Computed values

formula	space group	case	method	remark	result	experiment
tetragonal CSi7	I-42m	-	GFN1-xTB (tight binding)	-	calculated minimum direct band gap 0.565 eV	-
rhombohedral InScN2	R-3m	-	r2SCAN meta-GGA	doubtful: it includes the strain energy of another functional's geometry	formation energy -1.05 eV per atom	-
trigonal Sn2CuPd	P-3m1	-	r2SCAN meta-GGA	-	θD^el 249.3 K	-
trigonal AlCuPt2	P3m1	cell parameters taken from Ag2CuAl	DFT (PBEsol)	-	average DOS within approximately ±0.2 eV of the Fermi level 0.415 states/eV per atom; avg. Fermi velocity vF 5.715 10⁵ m/s; direction-averaged ωp 5.305 eV; in-plane Drude plasma frequency 6.062 eV; ħω_p,c 3.309 eV; (ρλ)_avg over directions 13.16 10⁻¹⁶ Ω m²	-
NaN3	R-3m	at 1.5 GPa	DFT (PBEsol)	-	elastic stiffness coefficient c11 42.05 GPa; elastic stiffness coefficient c12 19.23 GPa; elastic stiffness coefficient c13 28.32 GPa; elastic stiffness coefficient c33 113.9 GPa; elastic stiffness coefficient c44 -7.85 GPa	-
trigonal GaBPSb	P3m1	-	DFT (PBEsol)	-	formation energy -0.02 eV per atom	-
hexagonal Ga2AgTi	P-6m2	-	DFT-LDA	-	formation energy -0.26 eV per atom	-
rock-salt LiBr	Fm-3m	-	DFT-LDA	-	bulk modulus K 34 GPa	bulk modulus = 23.8 GPa
YGa6	Pm-3m	-	DFT (PBEsol)	doubtful	average DOS within approximately ±0.2 eV of the Fermi level 0.581 states/eV per atom	-
VTaSi2	P-6m2	-	DFT (PBEsol)	doubtful	magnetic moment 0.19 μ_B/atom	-
α-Ge	-	at p = 1 GPa	RPBE	-	average DOS within approximately ±0.2 eV of the Fermi level 0.021 states/eV per atom	-
fluorite-type ScH2	Fm-3m	-	DFT (PBEsol)	-	mean atomic volume 8.8 Å^3/atom	volume = 9.12 Å³/atom (diffraction)